compound  symmetry  system  expt.  method  remark  result
Sr₂CuCl₄I₂  I4/mmm  at 4.5 GPa  -  rVV10  -  density of states N(E) averaged over approximately E_F ± 0.2 eV 0.253 states/eV per atom
ScPbPI₂  P6̄m2  -  -  HSEsol  -  calculated E_g^dir 1.379 eV
LaAg₂  P6/mmm  -  -  DFT-PBE  -  density of states N(E) averaged over approximately E_F ± 0.2 eV 0.901 states/eV per atom; average v_F 4.114 10⁵ m/s
TiSiC₂  P3m1  -  -  optB88-vdW  -  electron effective mass m* 0.92 m₀
HgClI  P4̄m2  +1.5% shear strain between [100] and [001]  -  PBEsol+D3  -  electron effective mass m* 0.21 m₀
TiTaCoAl₃  Amm2  +0.75% biaxial strain in the (010) plane  -  WC  -  density of states N(E) averaged over approximately E_F ± 0.2 eV 0.459 states/eV per atom
3C-SiC  F-43m  -  electronic permittivity = 6.52 (3C, index squared extrapolated to zero photon energy, refractive index extrapolation), refractive index = 2.65 (cubic, at 589 nm); SiC (phase not stated): size of the birefringence = 0.043 (visible)  PBE+D3  -  average ε_∞ 6.944; static refractive index n(0) averaged over directions 2.635; optical anisotropy Δn (n_e − n_o) 0.000
Cs₃Rb₂Br₂I₃  I4/mmm  -  -  DFT-PBE  -  frequency of the lowest Γ-point optical mode (negative values denote imaginary frequencies) 16.12 cm⁻¹
Zn₂Ge₂AsP₃  C2  at 6 GPa  -  WC  -  calculated band gap 0.9 eV
γ-cuprous iodide  -  -  band gap = 3.0 eV  hybrid DFT (HSE06)  -  calculated band gap 2.1 eV
Pd2ZnBi  Fm-3m  on the lattice of Pd2AgBi  -  DFT-PBE  without LO-TO splitting  highest optical phonon frequency at Γ 120 cm⁻¹
GeSnO₃  Amm2  at 7.5 GPa  -  DFT-PBE  -  frequency of the lowest Γ-point optical mode (negative values denote imaginary frequencies) -217.2 cm⁻¹
ZrSi  Fm-3m  -  ZrSi (Cmcm): volume = 17.49 Å³/atom (diffraction)  r2SCAN+rVV10  -  mean atomic volume 20 A^3/atom
NiCu₂Al  P2/m  +1% biaxial strain in the (001) plane, other dimensions held  -  DFT-PBE  -  average nearest-neighbour interatomic distance 2.542 Å; shortest Ni–neighbor distance in the first coordination shell 2.542 Å; maximum first-shell bond length around nickel 2.757 Å
SnSi₆C₇  I4̄m2  -  -  GFN1-xTB (tight binding)  -  electron effective mass m* 0.44 m₀
Sn2CdSe3  P-3m1  -  -  PET-OMAD-S (machine-learned potential)  without LO-TO splitting  highest optical phonon frequency at Γ 152 cm⁻¹